## tetragonal AgTl4AlSe8 in P-42m, no. 111
hybrid DFT (HSE06) results
calculated band gap: 0.71 eV

## tetragonal Co2Ni4In2BC in I4/mmm, no. 139, on the lattice of Ir2Ni4In2BC
optB86b-vdW results
calculated band gap: 0.00 eV

## rhombohedral potassium hexafluoroarsenate in R-3, no. 148
DFT (r2SCAN) results
remark: doubtful: the cell may not be fully relaxed
calculated band gap: 6.52 eV

## trigonal AlB5N6 in P3m1, no. 156, +0.75% biaxial strain in the (0001) plane
TASK results
calculated band gap: 4.84 eV

## Zn4Sn3GeN8 in P1, at 5 GPa
hybrid DFT (HSE06) results
calculated band gap: 1.89 eV

## tetragonal B3As2Sb in I-4m2, no. 119
TASK results
calculated band gap: 1.16 eV

## orthorhombic AlNi in Cmmm, no. 65
DFT (r2SCAN) results
calculated band gap: 0.00 eV
experiment: AlNi (CsCl structure, Pm-3m): band gap = 0 eV (metallic, no gap)

## InB4P4Sb in Imm2
SCAN results
calculated band gap: 0.00 eV

## Mg2PN3 in Cmc21, +2% biaxial strain in the (100) plane, other dimensions held
hybrid DFT (HSE06) results
calculated band gap: 4.74 eV
experiment: unstrained Mg2PN3 (Cmc21): band gap = 5.3 eV (powder, N K-edge X-ray emission and absorption spectroscopy)

## cubic Cs3SeO4H in P-43m, no. 215
PBEsol+D3 results
calculated band gap: 1.20 eV

## cubic TaMnIrAl in F-43m, no. 216
DFT (LDA) results
calculated band gap: 0.00 eV

## monoclinic ordered Ga0.5Al1.5NP in Pm, no. 6, +1.5% uniaxial strain along [001]
revM06 results
calculated band gap: 2.94 eV

## beta-TiCu3, -1.5% uniaxial strain along [100]
HSE12 results
calculated band gap: 0.00 eV

## tetragonal AcAgOS in P4/nmm, no. 129
vdW-DF-cx results
calculated band gap: 1.19 eV

## tetragonal AlBN2 in P-4m2, no. 115, at 6 GPa
vdW-DF results
calculated band gap: 2.98 eV

## rhombohedral Lu2Al2GaN5 in R-3m, no. 166, -1.2% uniaxial strain along [1-100]
hybrid DFT (HSE06) results
calculated band gap: 2.15 eV